First-principles data

| Formula | Space group | System | Functional | Remark | Result | experimental value |
|---|---|---|---|---|---|---|
| zinc-blende AlSb(110) | - | 4.4 Å thick film | PBE | doubtful: it includes the strain energy of another functional's geometry | surface energy σ 0.5 J/m^2 | - |
| MgZn<sub>3</sub>Ge<sub>4</sub>O<sub>12</sub> | #5 | - | PBEsol | - | excess enthalpy over a mechanical mixture of C2/c MgGeO<sub>3</sub> and C2/c ZnGeO<sub>3</sub> -1.383 meV per atom | - |
| MoS<sub>2</sub> | - | substitutional phosphorus on the sulfur site (P<sub>S</sub>) in a sheet, 4.17% P doping | PBE | doubtful | electron affinity χ 5.8 eV | - |
| Mg<sub>2</sub>CoRhNi<sub>4</sub>C<sub>2</sub> | #139 | - | PBEsol | - | near-Fermi-level density of states (DOS, window half-width ≈ 0.4 eV) 0.608 states/eV per atom; Hill-averaged shear modulus G<sub>H</sub> 87.33 GPa; VRH Young's modulus 229.1 GPa; highest Γ-point phonon frequency of the simulation cell 797.0 cm-1; excess enthalpy over a mechanical mixture of P4/mmm MgCoNi<sub>2</sub>C and P4/mmm MgRhNi<sub>2</sub>C 3.257 meV per atom | - |
| Cd<sub>2</sub>HgS<sub>2</sub>Te | #156 | - | PET-MAD-S 1.6 (machine-learned potential) | - | bulk modulus B 47 GPa | - |
| SrTaNO2 | Pmc21 | (010) surface, 5.7 Å film | PBEsol | - | average nearest-neighbor distance 2.003 angstrom; extent of the slab's atomic coordinates along the surface normal 4.197 angstrom; separation of the closest pair of atoms 1.817 angstrom | - |
| NbWSe4 | P-6m2 | - | GFN1-xTB (tight binding) | - | near-Fermi-level density of states (DOS, window half-width ≈ 0.4 eV) 0.547 states/eV per atom | - |
| Mn<sub>2</sub>CoNiSb<sub>2</sub> | #160 | substitutional lead on the antimony site (Pb<sub>Sb</sub>) (next to 3 Co and 1 Ni), site fraction 1/8 | LDA | doubtful: it includes the strain energy of another functional's geometry | energy of substitution 1.2 eV | - |
| WMoN<sub>2</sub> | #164 | - | PBE | - | near-Fermi-level density of states (DOS, window half-width ≈ 0.2 eV) 0.431 states/eV per atom; average v<sub>F</sub> 7.496 10⁵ m/s | - |
| La<sub>2</sub>NiSi<sub>3</sub>(11-20) | #187 | 8.1 Å thick film | LDA | - | work function Φ 3.8 eV | - |
| In<sub>3</sub>GaSe<sub>4</sub> | #6 | two-dimensional (2D) nanosheet, 2-layer | PBE+D3(BJ) | - | directionally averaged hole effective mass (harmonic mean) 2.072 m0 | - |
| TiSiO<sub>4</sub>(100) | #65 | 15.7 Å thick film | LDA | - | E<sub>vac</sub> − E<sub>VBM</sub> 7.8 eV | - |
| GaP | #119 | substitutional tin on the gallium site (Sn<sub>Ga</sub>), 12.5% Sn doping, +2.4% biaxial strain in the (001) plane | PBE | - | a-axis length 3.985 angstrom; c-axis lattice parameter 5.490 angstrom; average bond length at the dopant site (4 nearest neighbors) 2.556 angstrom; ΔV<sub>atom</sub>/V<sub>atom</sub> 1.809 % | - |
| Ta<sub>3</sub>CN<sub>2</sub> | #38 | - | PBEsol | - | volume per atom 11 Å3/atom | - |
| YCu | #221 | substitutional lanthanum on the yttrium site (La<sub>Y</sub>), 6.25% La doping | PBE | - | near-Fermi-level density of states (DOS, window half-width ≈ 0.4 eV) 0.733 states/eV per atom | - |
| TiNi2Al | Fm-3m | (110) surface, 4.2 Å film | PET-OMat-S (machine-learned potential) | - | surface energy σ 1.8 J/m^2 | - |
| RuAs<sub>4</sub>(010) | #14 | 5.1 Å thick film | PBE | - | work function Φ 4.5 eV | - |
| rock-salt CsCl(001) | - | 3.4 Å thick film | HSE06@PBE | - | E<sub>vac</sub> − E<sub>VBM</sub> 6.7 eV | CsCl (Pm-3m): ionisation energy 7.71 eV (photoelectric threshold) |
| PbSnSSe | #160 | - | PET-OMat-S (machine-learned potential) | - | elastic constant C<sub>44</sub> 14.06 GPa; VRH Poisson's ratio 0.327; polycrystalline longitudinal elastic wave velocity v<sub>l</sub> 2.947 km/s; transverse wave speed c<sub>T</sub> in a polycrystalline solid 1.495 km/s; Debye temperature derived from elastic moduli 165.2 K | - |
| Cu<sub>6</sub>GaSn | #187 | - | r2SCAN | - | near-Fermi-level density of states (DOS, window half-width ≈ 0.4 eV) 0.293 states/eV per atom | - |
| Pb6SnSe7 | I4/mmm | neutral Se vacancy (site 2 of 4), 28-atom cell, from the pure elements | PBE | - | defect formation energy 1.9 eV | - |
| HfAl | - | (11-20) slab, t ≈ 8 Å, outermost Al atoms replaced with Lu | r2SCAN | doubtful | near-Fermi-level density of states (DOS, window half-width ≈ 0.2 eV) 0.922 states/eV per atom | - |
| HfSeTe | #156 | substitutional antimony on the selenium site (Sb<sub>Se</sub>), site fraction 1/9 | LDA | - | near-Fermi-level density of states (DOS, window half-width ≈ 0.4 eV) 0.288 states/eV per atom | - |
| rutile-type ZrO<sub>2</sub>(100) | - | 12.3 Å thick film | PBE | - | electron affinity χ 3.8 eV | ZrO2 (phase not stated): electron affinity 2.07 eV |
| InLiO | P4/mmm | (110) surface, 6.2 Å film | LDA | - | surface energy σ 0.6 J/m^2 | - |
| TaNb<sub>3</sub>(110) | #225 | 11.7 Å thick film | PBEsol | doubtful: it includes the strain energy of another functional's geometry | surface energy σ 2.4 J/m^2 | - |
| antiferrodistortive SrTiO<sub>3</sub> | - | substitutional hafnium on the titanium site (Hf<sub>Ti</sub>), site fraction 1/8 | PET-OMat-S (machine-learned potential) | - | energy of substitution -1.1 eV | - |
| HfSn<sub>2</sub>Se<sub>6</sub> | #12 | two-dimensional (2D) nanosheet, 2-layer | PBE+D3(BJ) | - | average nearest-neighbor distance 2.701 angstrom; distance between the outermost atomic planes 9.306 angstrom; avg. interlayer spacing 6.093 angstrom | - |
| CaBr<sub>2</sub> | - | (001) slab, t ≈ 11 Å, outermost Ca atoms replaced with Pb | PBE | - | E<sub>vac</sub> − E<sub>VBM</sub> 6.1 eV | - |
| Ga3Se2S | Cm | - | PBE+D3(BJ) | - | CBM effective mass 0.14 m0 | - |
| BaAg<sub>2</sub>SnSe<sub>4</sub> | #23 | - | PBE | - | volume per atom 30 Å3/atom | volume 27.81 Å³/atom (298 K, diffraction) |
| RuCoGeSi | P21 | (100) surface, 4.6 Å film | PBEsol | - | work function Φ 4.5 eV | - |